At the DFT-HSE06 level, NbCsB2O6 (Pmn21, orthorhombic) shows an E_f of -2.6 eV/atom.

At the HSE06+D3 level, CoGa3 (P42/mnm) shows a net magnetization of 0.0 μB per atom.

At the PBE+D3 level, zinc-blende gallium mononitride (F-43m, cubic) shows a mean atomic volume of 12 Å3/atom. In experiments on GaN (P63mc), the volume is 11.52 Å³/atom (diffraction).

According to RPBE, intermetallic Pd2HfGa (Fm-3m, cubic) has a lattice parameter along the a axis of 6.482 Å.

At the r²SCAN0 level, iron(III) oxychloride (FeOCl) (Pmmn, orthorhombic) (using the Hubbard-U-corrected r2SCAN-rVV10 structure) shows a calculated VBM–CBM gap of 4.3 eV. In the lab, FeOCl (Pmmn) shows a band gap of 1.9 eV.

According to HSEsol, fluorite-type strontium dichloride (Fm-3m, cubic) has a bulk elastic modulus of 39 GPa. Experiment gives it a bulk modulus of 36.2 GPa.

According to AM05, jamesonite FePb4Sb6S14 has a spin contribution to the Fe magnetic moment of 0.00 μ_B.

According to PBE0, rock-salt AgBr (Fm-3m) (remark: of the electrons alone, at long wavelengths) has a refractive index of 2.18 and a double refraction of 0.000. As measured, it has a refractive index of 2.2 (infrared).